1. CoPd (P-3m1): EAM (force field) volume 13.2 Å³ per atom
2. WRuIr$_{2}$ (Pmm2, no. 25), +2% strain applied along the [001] axis: PBE volume 14.7 Å³ per atom
3. Al$_{2}$Pd$_{3}$ (Fmmm, no. 69): r²SCAN volume 14.3 Å³ per atom
4. VRuSi (P-62m, no. 189): PET-OMat-S (machine-learned potential) volume 13.7 Å³ per atom
5. MgPd$_{6}$Au (P4/mmm, no. 123), (110) plane strained biaxially by +3%: PBEsol volume 15.5 Å³ per atom
6. WTaC2 (P4/mmm): revPBE volume 10.9 Å³ per atom
7. ordered Ba$_{0.5}$Sr$_{0.5}$Hg$_{5}$ (P6/mmm, no. 191): PBEsol volume 26.5 Å³ per atom
8. RbO$_{4}$I (F-43m, no. 216): MACE-MPA-0 (machine-learned potential) volume 24.9 Å³ per atom [observed: RbO4I (I41/a): volume 19.04 Å³/atom (diffraction)]
9. β-germanium nitride, +1.5% strain applied along the [1-100] axis: PBEsol volume 12.4 Å³ per atom
10. Ta3Li (Pm-3n): PET-OMat-S (machine-learned potential) volume 17.2 Å³ per atom
11. Zr3Ti4N7 (C2/m): WC volume 10.5 Å³ per atom
12. demicheleite-(Br) (BiSBr) (Pnma), -1.2% uniaxial strain along [001]: PBE+D3(BJ) volume 26.6 Å³ per atom [observed: unstrained BiSBr (Pnma): volume 26.00 Å³/atom (diffraction)]
13. Y$_{2}$GaInN$_{4}$ (Cm, no. 8): PET-OMAD-S+D3(BJ) (machine-learned potential) volume 12.6 Å³ per atom
14. Ti$_{2}$PdPt (Pmm2, no. 25): EAM (force field) volume 16.4 Å³ per atom
15. Pd$_{5}$CdAs (P4/mmm, no. 123): r²SCAN volume 16.2 Å³ per atom
16. IrRhPt$_{6}$ (P-6m2, no. 187), (0001) plane strained biaxially by -1.2%: r²SCAN volume 14.9 Å³ per atom